DFT results

Q: What does PBE give for GaAlO3 (R32)?
A: The elastic stiffness coefficient c$_{33}$ is 381.3 GPa, the elastic stiffness coefficient c$_{44}$ is 94.88 GPa, the Poisson's ratio (Voigt–Reuss–Hill average) is 0.280, the polycrystalline longitudinal sound velocity is 8.431 km/s, the speed of sound (shear waves, polycrystal) is 4.660 km/s and the elastic-constant Debye temperature T$_{D}$ is 732.3 K.

Task: estimate the PBEsol result for CoNi5O6 (P-3m1) (-1.2% biaxial strain in the (0001) plane).
Answer: net magnetic moment μ 0.08 μ_B/atom

Task: estimate the LDA result for hcp silver (biaxial ε$_{∥}$ = +2.4%, (10$\bar{1}$0) plane).
Answer: lowest zone-center optical phonon frequency (negative if imaginary) 60.03 cm^-1

In experiments on BN (hexagonal (layered), P63/mmc), the smallest direct gap is 6.42 eV (film, 300 K, photocurrent excitation spectroscopy).
Task: estimate the GW (G0W0 from PBE) result for w-BN (P63mc) (-1.6% biaxial strain in the (11-20) plane).
Answer: calculated E$_{g}$^dir 10.30 eV

Task: estimate the SevenNet-0 (machine-learned potential) result for monoclinic ordered GeSe$_{0.5}$Te$_{0.5}$ (Cm) (ε = +1.5% along [010], all other strain components zero).
Answer: strain energy 1.294 meV atom⁻¹ and σ$_{uniaxial}$ (tensile > 0) 1.024 GPa

Q: What does LAK give for tetragonal LiNiO$_{2}$ (lithium nickel oxide) (P4/mmm)?
A: The volume is 7.9 Å³ per atom.

Q: What does PW91 give for Na3LiI4 (P-43m)?
A: The ΔE$_{f}$ is -1.35 eV/atom.

Task: estimate the PBEsol result for monoclinic Na$_{2}$Fe$_{3}$P$_{2}$Cl$_{2}$ (C2/c).
Answer: net magnetic moment μ 0.67 μ_B/atom

Experiment gives unstrained Ti3Ag (P4/mmm) a volume of 17.31 Å³/atom (diffraction).
Q: What does PET-OMat-S (machine-learned potential) give for cubic Ti$_{3}$Ag (Pm$\bar{3}$m) (biaxial ε$_{∥}$ = +2%, (001) plane)?
A: The volume is 17.4 Å³ per atom.

Task: estimate the PBE result for orthorhombic La$_{3}$NbO$_{7}$ (Cmcm) (uniaxial [100] strain of -4.5%).
Answer: strain energy 15.94 meV atom⁻¹ and σ$_{uniaxial}$ (tensile > 0) -7.115 GPa

Task: estimate the HSE06 result for cubic CaSO$_{4}$ (calcium sulfate) (F$\bar{4}$3m) (uniaxial [111] strain of -2%).
Answer: calculated band gap 6.56 eV

Q: What does PBEsol give for orthorhombic ordered Co$_{2}$Ge$_{0.5}$Si$_{0.5}$ (Pmc2$_{1}$)?
A: The crystal density is 8.726 g/cm³, the mean nearest-neighbour distance is 2.306 Å, the lattice parameter a is 3.717 Å, the cell length b is 7.055 Å, the unit-cell edge length c is 4.883 Å and the average of the 13 shortest interatomic distances from the Co site is 2.522 Å.